Computed values

Compound & Symmetry & Case & Theory & Remark & Result & measured \\
\hline
Y4AgHg2Ga & R-3m & - & MACE-MPA-0 (machine-learned potential) & - & volume 25 Å^3/atom & - \\
Cd$_{3}$S$_{2}$Se & P3m1 & - & r2SCAN0+D4 & - & theoretical energy band gap 2.4 eV & - \\
TaWMo4P6 & Pmm2 & -0.8% biaxial strain in the (010) plane & DFT (PBEsol) & - & volume 14 Å^3/atom & - \\
polar orthorhombic HfO$_{2}$ & Pca2$_{1}$ & - & GW (G₀W₀@PBE) & - & theoretical minimum direct band gap 6.185 eV & HfO2 (monoclinic, P21/c): smallest direct gap 5.61 eV (powder, 300 K, diffuse reflectance) \\
GaAlAs2 & P3m1 & - & PBE+D3(BJ) & - & directionally averaged hole effective mass (harmonic mean) 0.170 m0 & - \\
Ga$_{2}$InScSe$_{6}$ & P$\bar{3}$m1 & - & SevenNet-l3i5 (machine-learned potential) & - & single-crystal elastic constant C44 3.58 GPa; ν$_{VRH}$ 0.320; longitudinal wave velocity of the polycrystalline aggregate 2.711 km/s; v$_{t}$ (polycrystal) 1.395 km/s; Debye characteristic temperature from elastic data 156.5 K & - \\
AlIn3O6 & R3 & -2% biaxial strain in the (10-10) plane & HSE06@PBE & - & theoretical energy band gap 3.2 eV & - \\
CoHf$_{2}$Mn & P4/mmm & ordered P4/mmm structure with 33% unlike-atom pairs & DFT (PBEsol) & - & volume 15 Å^3/atom & - \\
GeTe$_{4}$Zr & Cmc2$_{1}$ & - & PBE+D3(BJ) & doubtful: the gap is so narrow that the bands may be crossed or inverted & theoretical minimum direct band gap 0.187 eV & - \\
Ni$_{2}$Pt & Immm & - & DFT (PBE) & doubtful: it includes the strain energy of another functional's geometry & ΔE$_{f}$ 0.0 eV per atom & - \\
NiSiTa & F$\bar{4}$3m & lattice fixed to that of VNiSi & revPBE & - & density of states within about 0.2 eV of the Fermi energy 0.644 states/eV per atom; average v$_{F}$ 4.239 10⁵ m/s; maximum site-projected spin moment 0.000 μ_B & - \\
HfO$_{4}$W & Cmmm & (001) plane strained biaxially by +2.4%, remaining dimensions unchanged & DFT (PBE) & - & mean nearest-neighbour (NN) spacing 2.080 Å; smallest first-neighbour distance of tungsten 2.068 Å; maximum distance from W to its first-shell neighbors 2.091 Å & - \\
MnNi & P4/mmm & lattice fixed to that of PtMn & DFT (r2SCAN) & - & density of states within about 0.4 eV of the Fermi energy 0.595 states/eV per atom; highest Γ-point phonon frequency of the simulation cell 186.7 1/cm; maximum site-projected spin moment 4.092 μ_B & - \\
Mo2SbS2 & P21/m & - & WC & - & density of states within about 0.2 eV of the Fermi energy 0.322 states/eV per atom & - \\
Sb2OTe2 & - & sheet, +0.75% biaxial strain in its plane & PBE+D3(BJ) & - & effective mass of electrons 0.83 m0 & - \\
CrO$_{3}$V & R3 & lattice fixed to that of TiVO$_{3}$ & PBE+rVV10L & - & density of states within about 0.2 eV of the Fermi energy 0.755 states/eV per atom; spin polarization near the Fermi level 14.32 %; maximum site-projected spin moment 2.653 μ_B & - \\
AlGa$_{5}$N$_{6}$ & P31m & - & DFT (PBEsol) & - & unit-cell parameter a 5.492 Å; c lattice constant 5.159 Å; crystallographic density D$_{x}$ 5.664 g/cm3; mean nearest-neighbour (NN) spacing 1.923 Å & - \\
ordered In$_{0.75}$Ga$_{0.25}$Sb & R3m & - & DFT (r2SCAN) & - & density of states within about 0.2 eV of the Fermi energy 0.028 states/eV per atom & - \\
MoS$_{2}$Te$_{2}$W & P3m1 & -1% (0001) biaxial strain & PET-OMAD-S+D3(BJ) (machine-learned potential) & - & ΔE vs. the undeformed cell 2.680 meV per atom; mean in-plane stress σ$_{∥}$ (positive = tensile) -2.325 GPa & - \\
O$_{2}$Zr & P4$_{2}$/nmc & +0.75% (110) biaxial strain & DFT (LDA) & - & theoretical energy band gap 3.9 eV & unstrained O2Zr (tetragonal, P42/nmc): band gap 5.8 eV \\
Al$_{3}$N$_{8}$V$_{3}$ & P$\bar{6}$ & applied [1$\bar{1}$00]–[0001] shear of +0.75% & DFT (LDA) & doubtful & density of states within about 0.4 eV of the Fermi energy 0.166 states/eV per atom & - \\
Cs4V2O5 & C2/c & - & DFT (r2SCAN) & - & maximum site-projected spin moment 1.660 μ_B & - \\
Pt$_{6}$Si$_{2}$Ti & P$\bar{6}$ & -2% (0001) biaxial strain & DFT (r2SCAN) & - & density of states within about 0.2 eV of the Fermi energy 0.206 states/eV per atom; ΔE vs. the undeformed cell 7.930 meV per atom; mean in-plane stress σ$_{∥}$ (positive = tensile) -4.250 GPa & - \\
Co$_{2}$Ga$_{2}$Hf & I4/mmm & +1% [001] uniaxial strain & DFT (PBEsol) & - & density of states within about 0.2 eV of the Fermi energy 0.567 states/eV per atom; ΔE vs. the undeformed cell 0.628 meV per atom; uniaxial stress σ (positive in tension) 1.355 GPa & - \\
MgIr2O4 & Fd-3m & - & DFT (PBEsol) & - & effective mass of electrons 0.52 m0 & - \\
Ag$_{5}$Ba$_{2}$LaO$_{6}$ & C2/m & - & DFT (PBEsol) & - & effective mass of electrons 0.68 m0 & - \\
B$_{5}$CMg$_{3}$ & Amm2 & +1.2% (010) biaxial strain & PET-OMAD-S (machine-learned potential) & - & volume 9 Å^3/atom & - \\
Li$_{2}$O$_{6}$TiW & P4/m & - & PBE+U & - & volume 11 Å^3/atom & - \\
MoWP2Cl2 & P-6m2 & on the lattice of MoWP2Br2 & rVV10 & - & density of states within about 0.2 eV of the Fermi energy 0.980 states/eV per atom & - \\
Cl$_{3}$CsSr & Cmcm & +0.75% (100) biaxial strain & DFT (PBEsol) & - & directionally averaged hole effective mass (harmonic mean) 1.701 m0; ΔE vs. the undeformed cell 0.063 meV per atom; mean in-plane stress σ$_{∥}$ (positive = tensile) 0.330 GPa & - \\
Cd$_{2}$HgMgTe$_{4}$ & Cm & - & DFT (PBEsol) & - & volume 34 Å^3/atom & - \\
GeSi$_{11}$ & P3m1 & - & hybrid DFT (HSE06) & - & theoretical minimum direct band gap 2.105 eV & - \\